{"formula": "LaGa2", "sg": "P6/mmm", "case": "-2% uniaxial strain along [1-100]", "xc": "DFT-LDA", "density of states within about 0.2 eV of the Fermi level [states/eV per atom]": 0.620, "mean Fermi velocity [10⁵ m/s]": 4.259, "energy relative to the unstrained cell [meV/atom]": 4.497, "uniaxial stress, positive in tension [GPa]": -3.090}
{"formula": "ordered Cd0.5Zn0.5Se", "sg": "#33", "xc": "Stillinger-Weber (force field)", "volume [Å³/atom]": 25.1}
{"formula": "Y4HfAu5", "sg": "P4/mmm", "case": "on the lattice of Y4HfRh5", "xc": "r2SCAN meta-GGA", "density of states within about 0.2 eV of the Fermi level [states/eV per atom]": 0.683}
{"formula": "SSeSi", "sg": "#14", "case": "ε_[001] = -1%, uniaxial", "xc": "rev-vdW-DF2", "onset of strong absorption (10 per μm) [eV]": 3.214, "reflectance at 589 nm [%]": 21.82, "refractive index at 589 nm": 2.753, "extinction coefficient at 589 nm": 0.000, "refractive index at 193 nm": 2.386, "extinction coefficient at 193 nm": 1.820}
{"formula": "Ag2BaCu2EuGe4", "sg": "#21", "xc": "HSEsol", "density of states within about 0.2 eV of the Fermi level [states/eV per atom]": 0.304, "spin polarisation near the Fermi level [%]": 2.35, "largest spin moment on one atom [μB]": 6.942}
{"formula": "Co2Nb3NiSi3", "sg": "#156", "xc": "DFT-LDA", "density of states within about 0.2 eV of the Fermi level [states/eV per atom]": 0.450}
{"formula": "thoreaulite (O6SnTa2)", "case": "P = 10 GPa", "xc": "r2SCAN meta-GGA", "calculated smallest direct gap [eV]": 2.278}
{"formula": "Li7VO6", "sg": "R3", "xc": "rVV10", "remark": "doubtful", "mean electron effective mass [m_e]": 2.12}
{"formula": "Fe2Mn5Ni7", "sg": "#123", "case": "biaxially strained by +3.6% in the (001) plane", "xc": "DFT (PBEsol)", "density of states within about 0.4 eV of the Fermi level [states/eV per atom]": 0.902, "spin polarisation near the Fermi level [%]": -31.80, "largest spin moment on one atom [μB]": 3.510, "energy relative to the unstrained cell [meV/atom]": 22.03, "mean in-plane stress, positive in tension [GPa]": 8.946}
{"formula": "CrCuS3Sr", "sg": "#11", "case": "udud magnetic order", "xc": "DFT (PBEsol)", "net magnetic moment [μB/atom]": 0.00}
{"formula": "Cu2PbS2Se2Zn", "sg": "#42", "xc": "DFT (PBEsol)", "elastic Debye temperature [K]": 229.9}
{"formula": "CoGe4Ir2", "sg": "#12", "xc": "optPBE-vdW", "net magnetic moment [μB/atom]": 0.06}
{"formula": "IrRu7", "sg": "#225", "xc": "MACE-MPA-0 (machine-learned potential)", "remark": "without LO-TO splitting", "highest zone-center phonon frequency [cm-1]": 155}
{"formula": "B2 AlRu", "sg": "#221", "case": "biaxially strained by +0.8% in the (110) plane", "xc": "HSE06 hybrid DFT", "volume [Å³/atom]": 13.3, "experimental value": "unstrained AlRu (Pm-3m): volume 13.39 Å³/atom (diffraction)"}
{"formula": "Ta3HfO8", "sg": "Pmmm", "xc": "r2SCAN meta-GGA", "energy relative to the I4/mmm order [meV/atom]": 0.375}
{"formula": "MgNNi", "sg": "#123", "xc": "MACE-MPA-0 (machine-learned potential)", "remark": "without LO-TO splitting", "highest zone-center phonon frequency [cm-1]": 814}